SrOs2O6 in #162 / r²SCAN / bulk modulus: 104 GPa
Sc4RhCu2Ga in #166 / PET-OMat-S (machine-learned potential) / bulk modulus: 94 GPa
Cd3HgS2Se2 in #160 / PET-MAD-S 1.6+D3(BJ) (machine-learned potential) / bulk modulus: 54 GPa
Ti2MoNi in #123 / EAM (force field) / bulk modulus: 139 GPa
Mg2ScZn in #139 / GGA-PBEsol / bulk modulus: 55 GPa
NiCuAl4 in P-3m1 / MACE-MPA-0 (machine-learned potential) / bulk modulus: 98 GPa
MgIn2SeSTe2 in #1 / r²SCAN / bulk modulus: 28 GPa
In2AlPAs2 in #119 / GGA-PBEsol / bulk modulus: 65 GPa
La3Y5Ge3Se5 in #8 / PET-OMat-S (machine-learned potential) / bulk modulus: 64 GPa
Ni3Cu5 in #65 / EAM (force field) / bulk modulus: 129 GPa
LaYAl2 in #123 / GGA-PBEsol / bulk modulus: 61 GPa
YLu2Sc3Pd6 in #71 / PET-OMAD-S (machine-learned potential) / bulk modulus: 105 GPa
ordered Mg0.5Cd0.5Te in #8 / GGA-PBEsol / bulk modulus: 39 GPa
CsKPtTe2 in #44 / HSE / bulk modulus: 22 GPa
Mn2Hf2ZrS8 in C2 / PET-OMat-S (machine-learned potential) / bulk modulus: 55 GPa
V2IrTe6 in #12 / MACE-MPA-0 (machine-learned potential) / bulk modulus: 58 GPa
Si6Ge5C in P31m / GFN1-xTB (tight binding) / bulk modulus: 91 GPa
WPd2Pt6 in #71 / EAM (force field) / bulk modulus: 252 GPa
thortveitite (Sc2Si2O7) / r²SCAN / bulk modulus: 172 GPa
ZrWO4 in #141 / GGA-PBEsol / bulk modulus: 287 GPa
Y2Se2Te in #71 / PET-OMAD-S (machine-learned potential) / bulk modulus: 41 GPa
Ba3ScAlBi4 in #8 / SevenNet-l3i5 (machine-learned potential) / bulk modulus: 28 GPa
Ti2TaAlC2 in #164 / GGA-PBEsol / bulk modulus: 187 GPa
rock salt YTe / PET-MAD-S 1.6 (machine-learned potential) / bulk modulus: 61 GPa [measured: bulk modulus = 67 GPa (powder, high-pressure energy-dispersive XRD)]
Cd2ZnSeSTe in Cm / MACE-MPA-0 (machine-learned potential) / bulk modulus: 41 GPa
Fe3Co2Ni in #156 / MEAM (force field) (remark: not the ground state) / bulk modulus: 197 GPa
Zr2CoNi in #11 / EAM (force field) (remark: doubtful: it relaxed to a cell whose proportions differ from the given one's by over 8%) / bulk modulus: 129 GPa
MgHg2Zn3Te6 in #8 / SevenNet-0 (machine-learned potential) / bulk modulus: 38 GPa
Fe2Mn in #164 / GGA-PBEsol / bulk modulus: 244 GPa
BaPd2Al in Pmmn / PET-MAD-S 1.6 (machine-learned potential) / bulk modulus: 45 GPa
Co2Pt2Ni5 in #12 / SevenNet-0 (machine-learned potential) / bulk modulus: 248 GPa
MgZn2HgSTe3 in Pm / MACE-MPA-0 (machine-learned potential) / bulk modulus: 41 GPa